First-principles data

When a (001) film of ZnWO4 (about 7 Å thick, with Se for the outermost O) is calculated with HSE06, the calculated smallest direct gap is 1.159 eV.
We ran r2SCAN on a (0001) film of Ba3GaN3 (about 8 Å thick (on the ordered crystal's own axes)) and found that its ionization energy is 2.94 eV.
When a MoSi2-type Ti2Pd(110) slab (I4/mmm) (8.8 Å film) is calculated with LDA (remark: doubtful: it includes the strain energy of another functional's geometry), the surface energy is 2.39 J/m2.
When phosphorus replacing carbon (site 4 of 4) in C4 Si3 Ti1 (P3m1) (1 in 16) is calculated with LDA (remark: doubtful), the net spin moment of the cell is 0.364 μB and the largest spin moment on one atom is 0.056 μB.
When an isolated sheet of Cd1 Cl1 Hg1 P1 (R3m) (3 layers) is calculated with PBE+D3(BJ), the cleavage energy is 0.26 J/m2.
We ran PBE on a L10 NiCu(110) slab (3.5 Å film) and found that its work function is 4.73 eV.
We ran PBEsol on L21 CrCo2Si and found that its volume is 10.8 Å³/atom.
We ran PBE on cadmium replacing aluminum in 2H-AuAlO2 (P6_3/mmc) (1 in 8) (remark: doubtful) and found that its lattice constant c is 12.33 Å.
When C1 N7 Zr8 (P-1) is calculated with PBE, the lattice constant a is 3.263 Å, the lattice constant b is 5.648 Å and the lattice constant c is 10.80 Å.
When an isolated sheet of Se1 Sn2 Te1 (P2_1/m) (1 layer) is calculated with LDA, the electron affinity is 3.60 eV.
When the (110) surface of InAlN2 (I-42d) (8.4 Å film) is calculated with PBE0@PBE, the electron affinity is 3.85 eV.
We ran PBEsol on the (10-10) surface of W2Mo (P-3m1) (11.6 Å film) and found that its surface energy is 3.73 J/m2.
When the (010) surface of RhPtO4 (Cmmm) (9.6 Å film) is calculated with PBE (remark: doubtful: it includes the strain energy of another functional's geometry), the surface energy is 0.91 J/m2.
When a neutral vacancy on the indium sublattice (4-fold site) in In3 Te4 (Fd-3m) (28-atom cell, In-rich) is calculated with PET-OMat-S (machine-learned potential), the formation energy is 0.22 eV.
When Ag1 Ge2 Mg1 Ni2 (Pmn2_1) is calculated with PET-OMat-S (machine-learned potential), the bulk modulus is 102 GPa.
When a Pb1 Sc3(100) slab (I4/mmm) (6.5 Å film) is calculated with PBEsol, the density of states within about 0.2 eV of the Fermi level is 1.747 states/eV per atom.
When a Bi2 O2 Se1(101) slab (I4/mmm) (11.2 Å film) is calculated with PBE, the mean distance to the nearest neighbour is 2.360 Å, the distance between the film's outermost nuclei is 9.765 Å and the shortest distance between two atoms is 2.173 Å.
When bulk Hf1 O4 Si1 (amorphous) is measured, the band gap is 6.0 eV. We ran HSE06@PBE on a Hf1 O4 Si1(100) slab (I-4m2) (5.6 Å film) and found that its calculated band gap is 4.96 eV.
Measurements on YTaO4 (P2/c) find an optical gap of 5.1 eV (at an unstated temperature, from absorption and luminescence, on a powder). We ran HSE06@PBE on the (010) surface of M'-YTaO4 (P2/c) (16.3 Å film) and found that its calculated band gap is 6.04 eV.
When Bi1 S1 Se1 Tl1 (C2/m) is calculated with PBE (remark: without LO-TO splitting), the highest zone-center phonon frequency is 217 cm-1.
We ran PBEsol+D3(BJ) on an Al1 In1 O3(001) slab (C2/m) (11.7 Å film) (remark: doubtful: it includes the strain energy of another functional's geometry) and found that its surface energy is 1.86 J/m2.
We ran optB88-vdW on neutral interstitial tungsten in S1 Se7 W4 (P3m1) (36-atom cell, from the pure elements) (remark: doubtful: it includes the strain energy of another functional's geometry) and found that its formation energy is 4.81 eV.
When a N2 Si1 Zn1(11-20) slab (R3m) (9.2 Å film) is calculated with vdW-DF-cx, the electron affinity is 4.14 eV.
When Co1 Ni2 Pt1 Si4 (Pm) is calculated with LDA, the density of states within about 0.4 eV of the Fermi level is 0.296 states/eV per atom.
We ran PW91 on a Ge1 Ir1 Pt1 Si1(100) slab (Pmn2_1) (7.2 Å film) and found that its work function is 4.69 eV.
We ran PBEsol on Hf1 Mo1 Si1 (Pnma) and found that its volume is 16.2 Å³/atom.
When neutral interstitial nitrogen in F3 Mg3 N1 (Pm-3m) (28-atom cell, from the pure elements) is calculated with PBE+D3(BJ) (remark: doubtful: it includes the strain energy of another functional's geometry), the formation energy is 4.94 eV.
We ran PBEsol on an Ag1 Ta1(001) slab (P4/nmm) (12.1 Å film) and found that its work function is 4.68 eV.
When Co1 Ir1 Ni1 Si6 (Imm2) is calculated with PBE, the volume is 14.0 Å³/atom.
We ran PBE on Cd5 S1 Se2 Te2 (R3m) and found that its volume is 31.6 Å³/atom.
When neutral antisite selenium on the bismuth sublattice (site 3 of 3) in nevskite (BiSe) (36-atom cell) is calculated with HSEsol (remark: doubtful), the net spin moment of the cell is 0.000 μB and the largest spin moment on one atom is 0.000 μB.
Experiment gives undoped AgInTe2 (chalcopyrite, I-42d) a band gap of 0.96 eV. When a neutral vacancy on the tellurium sublattice in chalcopyrite AgInTe2 (32-atom cell) is calculated with AM05, the calculated widest gap near the Fermi level is 0.465 eV and the calculated gap between filled and empty levels is 0.465 eV.